- trigonal ordered AlAs<sub>0.75</sub>Sb<sub>0.25</sub> (P3m1): DFT (PBEsol) electron effective mass 0.14 m_e
- CsKGeCl6 (F-43m): vdW-DF formation energy -1.82 eV/atom
- orthorhombic CuAu<sub>2</sub>Mg<sub>3</sub> (Cmmm): HSE06 hybrid DFT volume 17.1 Å³/atom
- rhombohedral Ga<sub>2</sub>In<sub>5</sub>N<sub>7</sub> (R3m): DFT (PBEsol) lowest optical phonon at the zone centre (negative if imaginary) 40.91 cm⁻¹, mean lattice thermal conductivity at 300 K 47.00 W/(m K), lattice thermal conductivity across the c axis at 300 K 53.12 W/(m K), lattice thermal conductivity along the c axis at 300 K 34.77 W/(m K), mean lattice thermal conductivity at 300 K with a single isotope of each element 47.98 W/(m K)
- trigonal Bi<sub>4</sub>SnO<sub>7</sub> (P-3m1): r2SCAN+rVV10 volume 16.5 Å³/atom
- BeSeO4 (I-4): DFT (PBEsol) formation energy -1.39 eV/atom [lab value: BeSeO4 (phase not stated): formation enthalpy = -890.36 kJ/mol, or -1.538 eV/atom (298.15 K)]
- triclinic Ge<sub>3</sub>Se<sub>4</sub>O<sub>2</sub> (P1), +2.4% (010) biaxial strain: r2SCAN meta-GGA static dielectric constant 10.3
- orthorhombic BaIBr (Pnma): DFT (PBEsol) volume 35.7 Å³/atom
- Ga2SiTe (I-42d), +1% uniaxial strain along [001]: HSE06 hybrid DFT computed smallest direct gap 1.617 eV
- trigonal ordered VS<sub>0.5</sub>SeTe<sub>0.5</sub> (P3m1): HSE06+D3(BJ) magnetic moment 0.43 μB/atom
- tetragonal Ga<sub>2</sub>Se<sub>2</sub>Te (I4<sub>1</sub>md), uniaxially strained by +1% along [001]: HSE06 hybrid DFT volume 29.7 Å³/atom [lab value: unstrained Ga2Se2Te (I41md): volume = 28.26 Å³/atom (diffraction)]
- NaIn2GaI4 (P2/m), -1.5% uniaxial strain along [001]: r2SCAN meta-GGA volume 38.5 Å³/atom
- orthorhombic CoCr<sub>3</sub> (Pmmm): r2SCAN meta-GGA computed band gap 0.00 eV
- wurtzite BeS, -1.5% (11-20) biaxial strain: r2SCAN meta-GGA volume 14.2 Å³/atom
- tetragonal InCuNi<sub>2</sub> (P4/mmm): DFT (PBEsol) elastic constant C33 216.4 GPa, elastic constant C44 106.4 GPa, Poisson's ratio (Hill average) 0.311, longitudinal speed of sound in a polycrystal 5.211 km/s, transverse speed of sound in a polycrystal 2.727 km/s, elastic Debye temperature 388.7 K
- CdHgSTe (Pm): DFT (PBEsol) formation energy -0.31 eV/atom